Computed values

We ran PBEsol on Sr3CaTe4 (Pm-3m) and found that its formation energy is -1.7 eV/atom.
We ran PBEsol on La₃PbTe₄ (Pm3̄m, No. 221) and found that its formation energy is -1.3 eV/atom.
When InGaAlP3 (P3m1) is calculated with PET-OMAD-S+D3(BJ) (machine-learned potential), the formation energy is -0.3 eV/atom.
We ran PBEsol on HfZr₂TiN₄ (I4̄m2, No. 119) and found that its formation energy is -1.9 eV/atom.
When TaNbC (P3m1, No. 156) is calculated with PBEsol, the formation energy is -0.6 eV/atom.
When 3C-silicon carbide is calculated with PBE, the formation energy is -0.3 eV/atom. In experiments on it, the formation enthalpy is -62.7 kJ/mol (3C, 298 K).
When CaSi2 (Fm-3m) is calculated with vdW-DF-C09, the formation energy is 0.4 eV/atom. In the lab, CaSi2 (6-layer polytype, R-3m) shows a formation enthalpy of -113.4 kJ/mol, or -0.3918 eV/atom (powder, 298 K, Knudsen effusion mass spectrometry and microbalance).
We ran AM05 on potassium azide (R3̄m, No. 166) and found that its formation energy is -0.2 eV/atom. Measurements on KN3 (I4/mcm) find a formation enthalpy of -0.33 kcal/mol.
When RhNiAl₂ (P4/mmm, No. 123) is calculated with PBE, the formation energy is -0.8 eV/atom.
We ran PET-OMat-S (machine-learned potential) on NbMoN (P3m1, No. 156) and found that its formation energy is -0.5 eV/atom.
We ran PBEsol on WRuSi (F4̄3m, No. 216) and found that its formation energy is -0.2 eV/atom.
We ran PET-OMAD-S (machine-learned potential) on PbZnS2 (P-4m2) and found that its formation energy is -0.5 eV/atom.
When CdHgSSe (P3m1, No. 156) is calculated with PBEsol, the formation energy is -0.4 eV/atom.
We ran optB88-vdW on Heusler TiRu₂Al (Fm3̄m, No. 225) and found that its formation energy is -0.8 eV/atom.
When rock-salt sodium fluoride (Fm3̄m, No. 225) is calculated with PBE, the formation energy is -2.7 eV/atom. Experiment gives it a formation enthalpy of -575.4 kJ/mol (298 K).
When Ti₂CGe MAX phase (P6₃/mmc, No. 194) is calculated with MACE-MPA-0 (machine-learned potential), the formation energy is -0.8 eV/atom.
We ran r2SCAN on WSiC₂ (P3m1, No. 156) and found that its formation energy is 0.2 eV/atom.
We ran LDA on TaWN (P3m1, No. 156) and found that its formation energy is -0.6 eV/atom.
When rock-salt titanium carbide is calculated with PBEsol, the formation energy is -0.9 eV/atom. Measurements on it find a formation enthalpy of -183.8 kJ/mol (NaCl type).
We ran PBEsol on ordered Cs₀.₇₅Rb₀.₂₅I (Pm3̄m, No. 221) and found that its formation energy is -1.7 eV/atom.
When TiTaCu₂ (P6̄m2, No. 187) is calculated with PET-OMAD-S (machine-learned potential), the formation energy is 0.2 eV/atom.
We ran LDA on K₂MgC₂O₆ (R3̄m, No. 166) (remark: doubtful: it includes the strain energy of another functional's geometry) and found that its formation energy is -2.2 eV/atom.
When Sc₂InYN₄ (R3̄m, No. 166) is calculated with RPBE (remark: doubtful: it includes the strain energy of another functional's geometry), the formation energy is -1.1 eV/atom.
When A-type scandium oxide is calculated with PBE (remark: doubtful: it includes the strain energy of another functional's geometry), the formation energy is -3.4 eV/atom. Measurements on Sc2O3 (Ia-3) find a formation enthalpy of -1909.9 kJ/mol (298 K).
We ran r2SCAN on Ge₅C₃ (P4̄3m, No. 215) and found that its formation energy is 0.6 eV/atom.
When NbW2CN2 (P-6m2) is calculated with PBEsol, the formation energy is -0.7 eV/atom.
We ran PBEsol on tantalum phosphide (P6₃/mmc, No. 194) and found that its formation energy is -0.9 eV/atom.
When HfWTiC3 (P3m1) is calculated with PET-OMAD-S (machine-learned potential), the formation energy is -0.7 eV/atom.
When AlB2-type ZrB2 (P6/mmm) is calculated with r2SCAN, the formation energy is -1.1 eV/atom. In experiments on it, the formation enthalpy is -292.9 kJ/mol (298 K, vapour pressure).
We ran PBEsol on BaSrNBr (P2/m, No. 10) and found that its formation energy is -1.4 eV/atom.
When WMoBSi (P3m1, No. 156) is calculated with PBEsol, the formation energy is -0.1 eV/atom.
When CoCuAl₂ (Fm3̄m, No. 225) is calculated with WC, the formation energy is -0.4 eV/atom.